DFT results

Compound & Symmetry & Method & Atomic volume [A^3/atom] & expt. \\
\hline
KSbO3-type Bi3Cr3O11 & - & r2SCAN+U & 11.3 & - \\
Cs2SnBr6 & #225 & PBE & 39.6 & - \\
KSb(PO4)2 & C2/m & r2SCAN & 14.3 & - \\
Na3CoH6 & Fm-3m & PBE & 10.1 & - \\
LaZrSe2 & #166 & r2SCAN & 24.0 & - \\
Cu3BeI5 & #1 & r2SCAN+rVV10 & 28.0 & - \\
Mn3Ni2Ga & Pmmm & r2SCAN & 13.0 & - \\
InSe & #58 & r2SCAN & 27.7 & - \\
Sr2NF & #166 & r2SCAN & 18.8 & - \\
CuMnF4 & #1 & r2SCAN+U & 12.5 & - \\
Pu2RuSi3 & #69 & r2SCAN & 19.3 & - \\
CsRb2P & #194 & r2SCAN+rVV10 & 41.6 & - \\
NbNiP & #62 & PBE & 13.1 & - \\
beta-SeO2 & Pmc21 & r2SCAN+rVV10 & 13.9 & SeO2 (P42/mbc): volume = 14.65 Å³/atom (173 K, diffraction) \\
BaZnGe2Se6 & #1 & PBEsol & 25.8 & - \\
CuFeO2 & #119 & r2SCAN & 13.9 & CuFeO2 (R-3m): volume = 11.41 Å³/atom (diffraction) \\